DFT results

Within DFT (LDA), the (110) surface of ScGaAlN3 [I4mm] (4.3 Å film) is found to have a calculated E_g (direct) of 1.280 eV.

Within HSE06@PBE, a (0001)-oriented surface of hexagonal ordered Si0.5Sn0.5 [P63/mmc] (hydrogen-terminated film, 13.8 Å thick) is found to have a calculated E_g (direct) of 1.041 eV.

Within hybrid DFT (HSE06), CsCl-type rubidium iodide [Pm-3m] is found to have a calculated E_g (direct) of 4.881 eV. Experiment gives RbI (NaCl structure, Fm-3m) a band gap of 6.15 eV.

Within r²SCAN+D3(BJ), orthorhombic anhydrous magnesium chloride [Pmma] is found to have a calculated E_g (direct) of 5.212 eV. Experimentally, MgCl2 (R-3m) has a band gap of 9.2 eV.

Within vdW-DF-cx, a (001)-oriented surface of rocksalt zinc monoxide [Fm-3m] (film 6.4 angstroms in thickness) is found to have a calculated E_g (direct) of 2.400 eV. Experimentally, bulk ZnO (adamantine, P63mc) has a band gap of 3.3 eV (300 K).

diamond cubic elemental silicon [Fd-3m] was studied in DFT (PBE), where its calculated E_g (direct) equals 2.548 eV. In the lab, it shows a smallest direct gap of 3.48 eV.

A (100)-oriented surface of tetragonal ordered SrZr0.5Ti0.5O3 [I4/m] (film 8.4 angstroms in thickness) was studied in DFT (PBE), where its calculated E_g (direct) equals 2.989 eV.

An ultrathin sheet of monoclinic ordered W0.5Mo0.5SSe [Pm] (thickness of 3 layers) was studied in DFT (r2SCAN), where its calculated E_g (direct) equals 0.371 eV. Experiment gives W0.5Mo0.5SSe (alloy, P63/mmc) an optical gap of 1.74 eV (nanostructure, UV-Vis absorbance).

Within DFT (PBE), a (11-20)-oriented surface of trigonal ordered In0.5Al0.5P0.5Sb0.5 [P3m1] (film 8.5 angstroms in thickness) is found to have a calculated E_g (direct) of 1.281 eV.

Within LAK, orthorhombic ordered GeS0.5Se0.5 [Pmc21] is found to have a calculated E_g (direct) of 1.661 eV. Experiment gives GeS0.5Se0.5 (alloy, Pnma) a smallest direct gap of 1.38 eV (polarised absorption and photoreflectance).

Within hybrid DFT (HSE06), a (110)-oriented surface of tetragonal lanthanum orthovanadate [I41/amd] (film 7.9 angstroms in thickness) is found to have a calculated E_g (direct) of 4.370 eV.

A slab model of the (11-20) surface of magnesium selenide (approximately 8 Å thick, with Te on the outermost Se sites) was studied in hybrid DFT (HSE06), where its calculated E_g (direct) equals 3.575 eV.

Within DFT (PBE), a (100)-oriented surface of orthorhombic In3PAsSb [Imm2] (film 8.7 angstroms in thickness) is found to have a calculated E_g (direct) of 0.617 eV.

Within optB88-vdW, a (010)-oriented surface of monoclinic ordered In0.2Ga0.8P [Cm] (film 5.8 angstroms in thickness) is found to have a calculated E_g (direct) of 0.888 eV.

orthorhombic Ga3PAsSb [Imm2] was studied in WC, where its calculated E_g (direct) equals 0.275 eV.

A (010)-oriented surface of orthorhombic ordered Sn0.5Si0.5O2 [Cmmm] (film 6.5 angstroms in thickness) was studied in HSE06@PBE, where its calculated E_g (direct) equals 3.227 eV.

Within PBEsol+D3, an ultrathin sheet of orthorhombic antimony(III) selenide [Pnma] (thickness of 2 layers) is found to have a calculated E_g (direct) of 0.855 eV. When bulk Sb2Se3 (orthorhombic, Pnma) is measured, the smallest direct gap is 1.17 eV (298 K).

Within WC, FeOCl-type titanium nitride bromide is found to have a calculated E_g (direct) of 0.551 eV.

Within HSE06@PBE, a (100)-oriented surface of monoclinic zinc tin trioxide [C2/m] (film 12.6 angstroms in thickness) is found to have a calculated E_g (direct) of 2.308 eV. Experiment gives bulk ZnSnO3 (R-3) an optical gap of 3.7 eV (at an unstated temperature, by optical absorption).

Within RPBE, a (10-10)-oriented surface of hexagonal NaBaBi [P-62m] (film 22.3 angstroms in thickness) is found to have a calculated E_g (direct) of 0.361 eV.

An ultrathin sheet of monoclinic InSb2S4Cl [C2/m] (thickness of 2 layers) was studied in r²SCAN+D3(BJ), where its calculated E_g (direct) equals 1.859 eV. In the lab, bulk InSb2S4Cl (C2/m) shows a band gap of 1.8 eV (UV-vis diffuse reflectance).

Within PBE0@PBE, a (10-10) film of GaSb (about 8 Å thick, with P for the outermost Sb) is found to have a calculated E_g (direct) of 1.962 eV.

A (110)-oriented surface of tetragonal ordered Cd0.5Zn0.5Te [I-42d] (film 11.1 angstroms in thickness) was studied in HSE06@PBE, where its calculated E_g (direct) equals 2.249 eV.

An ultrathin sheet of orthorhombic Ge2NBr [Pmn21] (layer number N = 1) was studied in rVV10, where its calculated E_g (direct) equals 1.271 eV.